DFT results

Mg4N4V (P-43m, cubic), FM by DFT (PBEsol) => atomic volume 12.1 Å^3/atom
zinc-blende FeN (F-43m, cubic) by DFT (PBE) => DOS within ~0.2 eV of EF 0.651 states/eV per atom, average vF 3.666 10⁵ m/s
CdPSe3 (R-3, rhombohedral), ε_biax = -1% in the (0001) plane by HSE06@PBE => calculated energy band gap 2.15 eV [observed: unstrained CdPSe3 (rhombohedral, R-3): band gap 2.28 eV]
GeSnTe2 (P4/mmm, tetragonal) by PET-OMat-S (machine-learned potential) => atomic volume 30.1 Å^3/atom
NaCl-type BaSe by WC+SOC => calculated smallest direct gap 1.953 eV [observed: smallest direct gap 3.66 eV (NaCl structure, 2 K, at X)]
CuInO2 (Pna21) by DFT (PBE) => atomic volume 17.8 Å^3/atom [observed: CuInO2 (R-3m): volume 13.60 Å³/atom (diffraction)]
MoSSe (P6_3mc, hexagonal) by optB88-vdW => formation energy -0.85 eV atom⁻¹
GeSi4Sn3 (P2, monoclinic) by DFT (LDA) => atomic volume 24.4 Å^3/atom
Cd2HgTe4Zn (P3m1, trigonal), P3m1 configuration, 40% heteroatomic pairs by DFT (r2SCAN) => calculated energy band gap 0.57 eV
Bi2BrCl4I, sheet, +1.5% in-plane biaxial strain by RPBE => calculated smallest direct gap 3.071 eV
AuPt (P-6m2, hexagonal), ε_biax = +2.25% in the (0001) plane by EAM (force field) (remark: doubtful: it relaxed to a cell whose proportions differ from the given one's by over 8%) => strain energy per atom 12.48 meV/atom, mean in-plane stress σ∥ (positive = tensile) 4.815 GPa
Pt3Zn5 (Pmm2, orthorhombic) by DFT (PBE) => atomic volume 14.8 Å^3/atom
PS3Y4 (Pm-3m, cubic) by PET-MAD-S 1.6 (machine-learned potential) => formation energy -2.23 eV atom⁻¹
NaLaZr2O6 (P4/mmm) by DFT (PBE) => calculated smallest direct gap 3.363 eV
BInN2 (Pmn2_1, orthorhombic) by DFT (PBEsol) => CBM effective mass 0.32 m0
As2PtZn (R3m, rhombohedral) by MACE-MPA-0 (machine-learned potential) => lowest zone-center optical phonon frequency (negative if imaginary) 37.47 1/cm
CoNiSi4 (R-3m, rhombohedral), ε_biax = -1% in the (10-10) plane by GFN1-xTB (tight binding) => atomic volume 14.1 Å^3/atom
Cd4PbS4Se (I-4m2, tetragonal) by SevenNet-l3i5+D3(BJ) (machine-learned potential) => atomic volume 27.8 Å^3/atom
CSi (Pmm2, orthorhombic), ε_biax = +2.4% in the (010) plane by DFT (r2SCAN) => DOS within ~0.2 eV of EF 0.136 states/eV per atom, mean in-plane stress σ∥ (positive = tensile) 7.591 GPa
MgO (F-43m, cubic) by GW (G₀W₀@PBE) => calculated energy band gap 5.76 eV [observed: MgO (rocksalt, Fm-3m): band gap 7.77 eV (300 K)]
SiGe (R-3m) by Tersoff (force field) => K0 86 GPa
CoTe2, sheet, +1% in-plane biaxial strain by revPBE => E_vac − EF 4.82 eV
CuHgMg (Imma, orthorhombic) by DFT (PBEsol) => DOS within ~0.2 eV of EF 0.308 states/eV per atom
AlGa2N3 (P3m1, trigonal) by PET-OMAD-S+D3(BJ) (machine-learned potential) => elastic stiffness constant C44 90.03 GPa